First-principles data

HSEsol gives rutile-type ZrO2 (at 6 GPa) a V/N of 12.2 Å^3/atom. In experiments on ZrO2 (P21/c) at ambient pressure, the volume is 11.72 Å³/atom (diffraction).
CHGNet 0.3.0 (machine-learned potential) predicts that Rb2VCl3F (space group Immm) (uniaxial strain ε = +0.8% along [001]) (remark: not the ground state) has a V/N of 27.3 Å^3/atom.
r2SCAN+rVV10 predicts that GeCrTe3 (space group R-3) has an a of 6.874 angstrom, a cell parameter along the c axis of 20.77 angstrom, a mass density of 5.948 g/cm³ and a mean nearest-neighbour distance of 2.585 angstrom. Experiment gives GeCrTe3 (R-3) a = 6.829, c = 20.58 Å (powder X-ray diffraction) and a density of 6.091 g/cm³ (trigonal, 293 K, calculated from X-ray cell).
r2SCAN gives AgCu2PTe4 (space group I-42m) a ΔE_f of -0.04 eV per atom.
r2SCAN gives Ru2CuAl3 (space group Cmmm) (at 5 GPa) a first-shell Al bond distance (max.) of 3.028 angstrom and a volumetric change of -2.458 %.
HSE06 gives K2CdSiS4 (space group C2) an electron effective mass m* of 0.35 m0.
LDA (VWN) gives YLiSe2 (space group P-3m1) an electron effective mass m* of 0.50 m0.
PBEsol gives NbAuIn2 (space group P4/mmm) a V/N of 18.9 Å^3/atom.
SCAN predicts that Cu2InGaTe4 (space group I-42m) has a ΔE_f of -0.30 eV per atom.
PBEsol gives Cu2MgTiS2Se2 (space group Fmm2) (remark: doubtful) an electron effective mass m* of 0.72 m0.
PBEsol predicts that Ru3HgSiGe (space group I4/mmm) has an electronic DOS in a window of about ±0.4 eV centered on the Fermi energy of 0.644 states/eV per atom, a shear modulus (VRH average) of 79.59 GPa, a Young's modulus (Voigt–Reuss–Hill average) of 212.4 GPa, a stiffness matrix element C11 of 338.4 GPa, a stiffness matrix element C12 of 177.0 GPa and a stiffness matrix element C13 of 151.5 GPa.
PBEsol+D3 gives CaAgLaGa (space group F-43m) a calculated energy band gap of 0.00 eV.
SCAN+rVV10 gives Fe2Si (space group P-3m1) (applied [0001]–[11-20] shear of +2.25%) (remark: doubtful) an electronic DOS in a window of about ±0.2 eV centered on the Fermi energy of 0.270 states/eV per atom, a DOS spin polarization near E_F of 80.31 % and a highest spin magnetic moment among all atomic sites of 2.747 μ_B.
SevenNet-0 (machine-learned potential) predicts that BaAu2Sn (space group R-3m) has a V/N of 28.5 Å^3/atom.
vdW-DF-cx predicts that Ca3SSe2 (space group Immm) has a V/N of 24.7 Å^3/atom.
HSE06 predicts that Mg4AuAg2 (space group R-3m) (remark: doubtful: it includes the strain energy of another functional's geometry) has a ΔE_f of -0.27 eV per atom.
PBEsol predicts that Ca2Pd3Si (space group R-3m) has an electronic DOS in a window of about ±0.2 eV centered on the Fermi energy of 0.341 states/eV per atom.
HSE06 predicts that Cu5In (space group P-6m2) has an electronic DOS in a window of about ±0.2 eV centered on the Fermi energy of 0.226 states/eV per atom.
WC gives AuBr (space group C2/m) (fixed AuI cell) a calculated energy band gap of 0.97 eV.
r2SCAN gives MgSc2Se (space group R-3m) an electronic DOS in a window of about ±0.2 eV centered on the Fermi energy of 0.732 states/eV per atom, an average electron speed at the Fermi level of 3.238 10⁵ m/s, a free-carrier plasma energy averaged over all directions of 3.314 eV, an in-plane Drude plasma frequency of 3.232 eV, an intraband plasma energy for polarisation parallel to the c axis of 3.473 eV and a direction-averaged ρλ of 16.59 10⁻¹⁶ Ω m².
MACE-MPA-0 (machine-learned potential) gives TiWP (space group Pmmn) (remark: without LO-TO splitting) a maximum zone-center phonon frequency (no LO-TO splitting) of 401 1/cm.
SevenNet-l3i5 (machine-learned potential) gives TaPd5 (space group Cmmm) a bulk modulus B_0 of 190 GPa.
PBEsol predicts that ScZn2SbSO5 (space group P1) has an average high-frequency dielectric constant of 5.652 and a n_∞ (orientational average) of 2.377.
PBEsol gives BaAg2Sn (space group R-3m) a lowest optical phonon frequency at Γ (imaginary shown as negative) of 36.89 1/cm, a ρ_ph(300 K) in the ab plane of 28.04 μΩ-cm, a c-axis resistivity due to electron-phonon scattering at room temperature of 111.6 μΩ-cm, an EPC constant λ of 0.603 and a mean free path l_e of conduction electrons at room temperature of 5.956 nm.